Simulation summary

| Formula | Space group | System | Theory | Remark | Result | experiment |
|---|---|---|---|---|---|---|
| BiBa₂K₂Sb | P-4m2 | under biaxial strain of -2.25% in the (100) plane | r2SCAN+D3(BJ)-ATM | - | low-frequency dielectric constant 8.8 | - |
| In5Ga2P5As2 | R3m | at 1 GPa | PBEsol | - | wavenumber of the lowest-lying optical phonon at the Brillouin zone centre (negative if imaginary) 29.14 cm⁻¹ | - |
| RhAsTe | Pca2₁ | - | PET-MAD-S 1.6 (machine-learned potential) | - | formation energy -0.55 eV/atom | - |
| HfPt2S4Se2 | P-3m1 | - | optB86b-vdW | - | directionally averaged hole effective mass (harmonic mean) 0.817 mₑ | - |
| ErFe2Si2 | I4/mmm | -2% biaxial strain in the (001) plane | SevenNet-l3i5 (machine-learned potential) | - | volume per atom 14.5 A^3/atom | - |
| Ti₅Si | R32 | - | HISS | without LO-TO splitting | highest Γ-point phonon frequency 409 cm⁻¹ | - |
| Pt₃Ti₃Ge₂Si | I-4m2 | - | HSE06 | - | computed electronic band gap 1.65 eV | - |
| MgPtCu4 | F-43m | - | r2SCAN | - | volume per atom 13.1 A^3/atom | - |
| ZnPb3Te4 | P-43m | - | r2SCAN | - | crystal density 5.844 g/cm^3; mean distance to the closest neighbouring atom 2.860 Å; lattice parameter a 6.981 Å; mean separation ⟨d⟩ between zinc and its 4 closest neighbors 2.685 Å; mean separation ⟨d⟩ between lead and its 4 closest neighbors 3.152 Å | - |
| InAlBi2 | Pmmn | - | LDA | without LO-TO splitting | highest Γ-point phonon frequency 211 cm⁻¹ | - |
| Ag₅MgSr | I-4m2 | - | TM | - | electronic density of states near the Fermi level (within about 0.2 eV) 0.410 states/eV per atom | - |
| ordered Mg₀.₁₂₅Cd₀.₈₇₅S₀.₁₂₅Se₀.₈₇₅ | P3m1 | -1.5% biaxial (0001) strain at constant perpendicular cell length | HSE06 | - | mean distance to the closest neighbouring atom 2.597 Å; minimum first-shell coordination distance d_min of Se 2.561 Å; maximum distance from Se to its first-shell neighbors 2.645 Å | - |
| Co3InN | Pm-3m | - | r2SCAN | - | volume per atom 11.2 A^3/atom | - |
| Zn₂Pd₄TiTa | Cmmm | - | LDA | - | electronic density of states near the Fermi level (within about 0.4 eV) 0.778 states/eV per atom; near-EF spin polarization 4.73 %; max. atomic spin moment ms 0.183 Bohr magnetons | - |
| IrBaAsO₆ | P312 | - | LDA | - | volume per atom 14.0 A^3/atom | - |
| Ag₃NaBr₃I | P4/mmm | - | vdW-DF-cx | - | formation energy -0.81 eV/atom | - |
| Cu₃Ir₂Pt | P-6m2 | - | HSE03 | - | electronic density of states near the Fermi level (within about 0.2 eV) 0.668 states/eV per atom | - |
| tin dioxide (SnO₂) | C2/m | - | HSE06 | - | lattice parameter a 12.98 Å; lattice constant b 3.960 Å; c 6.799 Å; crystal density 5.987 g/cm^3; mean distance to the closest neighbouring atom 1.982 Å; β angle of the conventional unit cell 107.0 degrees | SnO2 (tetragonal, P42/mnm): density 6.95 g/cm³ (293 K) |
| BiZnTa | I4/mmm | - | r2SCAN | without LO-TO splitting | highest Γ-point phonon frequency 181 cm⁻¹ | - |
| V8Au | I4/mmm | - | PET-OMat-S (machine-learned potential) | - | B0 179 GPa | - |
| alpha-V2O5 | Pmmn | - | PBEsol+DMFT | - | largest long-lived d-shell local moment in the paramagnetic state 0.000 Bohr magnetons; maximum instantaneous local moment of a d shell 1.463 Bohr magnetons | - |
| ordered Fe₂Al₀.₅Ga₀.₅B₂ | C2/m | - | r2SCAN | - | net spin moment 0.60 Bohr magnetons per atom | - |
| ordered NaMgAs₀.₅Sb₀.₅ | P4mm | - | LDA | - | volume per atom 24.0 A^3/atom | - |
| AlNaRbCsH₆ | F-43m | under biaxial strain of +1% in the (001) plane | PBEsol | - | low-frequency dielectric constant 8.9 | - |
| zinc-blende aluminum arsenide | F-43m | - | SCAN | - | volume per atom 22.8 A^3/atom | volume 22.67 Å³/atom (diffraction) |
| PtAgCu2 | P2/m | - | PBEsol | - | B0 180 GPa | - |
| Al₈Pt₃Ni | Pm-3m | - | MACE-MPA-0 (machine-learned potential) | - | B0 114 GPa | - |
| InAgAt₄ | I-4 | under biaxial strain of +1.6% in the (001) plane | PET-MAD-S 1.6 (machine-learned potential) | - | volume per atom 43.1 A^3/atom | - |
| GaRuSc | Imma | - | PET-OMat-S (machine-learned potential) | without LO-TO splitting | highest Γ-point phonon frequency 323 cm⁻¹ | - |
| LaNiCuGa | R3m | - | HSE12s+SOC | - | volume per atom 19.2 A^3/atom | - |
| MgSrBaB₂S₆ | Cm | under biaxial strain of +2% in the (100) plane | r2SCANh | - | computed smallest direct gap 2.765 eV | - |
| Ga₂ZnSTe₂Se | P1 | under biaxial strain of -0.8% in the (100) plane | PBEsol | doubtful | low-frequency dielectric constant 12.3 | - |